DFT results

Calculations on Ag substituting for Au (Ag_{Au}) (next to 2 Au, 3 In and 4 Sn) in Au4In3Sn [Pmm2] (6.25% Ag) with revPBE yield a near-Fermi-level density of states (DOS, window half-width ≈ 0.4 eV) of 0.342 states/eV per atom.
With GGA-PBE, we obtain for a (10-10) film of InAs (about 8 Å thick, with N for the outermost As) an average nearest-neighbor distance of 2.367 Å, a geometric thickness (center to center of the outermost atoms) of 3.391 Å and a distance from a substituted site to the nearest host atom in the film of 2.257 Å.
With GGA-PBEsol, we obtain for SnSi3O8 [P2] an average nearest-neighbor distance around Sn (CN = 6) of 2.030 Å and an average nearest-neighbor distance around Si (CN = 6) of 1.813 Å.
Calculations on V2NbB2C [P-3m1] with MACE-MPA-0 (machine-learned potential) yield a heat of formation of -0.45 eV atom⁻¹.
With GGA-PBEsol, we obtain for a (11-20) slab of Ge7C [P3m1] (5.7 Å film) a surface energy of 0.57 J m-2.
With HSE06+D3(BJ), we obtain for a (11-20) slab of Ga5PAs4 [R3m] (4.0 Å film) a theoretical Eg (direct) of 2.495 eV. Measurements on bulk Ga5PAs4 (alloy, F-43m) find a band gap of 1.62 eV (300 K).
Calculations on a (010) slab of InGaAl2N4 [Cm] (6.4 Å film) with HSE06@PBE yield a theoretical Eg (direct) of 2.763 eV.
Calculations on Cs2KScV2O8 [P3m1] with GGA-PBE yield a V/N of 17.9 Å³ per atom.